Calculated properties

With BKS (force field), we obtain for silica in C2 (-0.75% isotropic strain within the (001) plane) a volume of 17.5 Å³/atom. In the lab, unstrained SiO2 (P3221) shows a volume of 12.55 Å³/atom (diffraction).
With GGA-PBEsol, we obtain for HfMoB4 in Pmmm a volume of 9.2 Å³/atom.
With GGA-PBE, we obtain for hafnium carbide in P63mc (-1.5% isotropic strain within the (0001) plane) a volume of 15.7 Å³/atom.
Calculations on 4H-SiC in P63mc (+1% uniaxial strain along [0001]) with r²SCAN yield a volume of 10.4 Å³/atom. When unstrained SiC (51-layer polytype, R3m) is measured, the volume is 10.34 Å³/atom (diffraction).